[LDA] Cd4SSe2Te (Pm), +2% biaxial strain in the (001) plane, other dimensions held: energy relative to the unstrained cell = 8.187 meV/atom, mean in-plane stress, positive in tension = 2.228 GPa
[LDA] Cd3In2GeO8 (Cm), -2% uniaxial strain along [100]: volume = 13.1 Å³ per atom
[MACE-MPA-0 (machine-learned potential)] ScCuS2 (P3m1), -2.4% uniaxial strain along [0001]: energy relative to the unstrained cell = 4.135 meV/atom, uniaxial stress, positive in tension = -3.020 GPa
[PBE] ordered Ge₀.₂Si₀.₈ (R3m), ε_[112̄0] = +3%, uniaxial (remark: doubtful: the gap is so narrow that the bands may be inverted): electron effective mass = 0.30 electron masses
[LDA] Co (Im-3m): volume = 10.3 Å³ per atom; vs experiment: Co (Fm-3m): volume 11.13 Å³/atom (291 K, diffraction)
[revPBE] SnSe₂, 2D slab: electron affinity = 5.16 eV
[rSCAN] NiAuPd2In2 (P3m1) (remark: doubtful: it includes the strain energy of another functional's geometry): formation energy = -0.35 eV per atom
[PET-OMat-S (machine-learned potential)] Sn₂PbBaO₆ (Amm2), (100) biaxial strain, ε = -4.5%: energy relative to the unstrained cell = 54.79 meV/atom, mean in-plane stress, positive in tension = -14.87 GPa
[HSE06@PBE] MoW₂S₅Se, 2D slab (remark: doubtful): electron affinity = 3.73 eV
[PBEsol] PbHgS₂ (P4/mmm): lattice constant a = 4.027 Å, lattice constant c = 5.664 Å, density = 8.529 g/cm³, mean distance to the nearest neighbour = 2.832 Å
[MACE-MPA-0+D3(BJ) (machine-learned potential)] InAlAsBi (Pmm2), shear strain of +1.2% between the [010] and [001] directions: energy relative to the unstrained cell = 0.283 meV/atom, shear stress = 0.251 GPa
[PBE] GaAsP₂, 2D slab, uniaxial strain of +1.5% parallel to the shortest primitive vector (remark: doubtful): ionization energy = 5.68 eV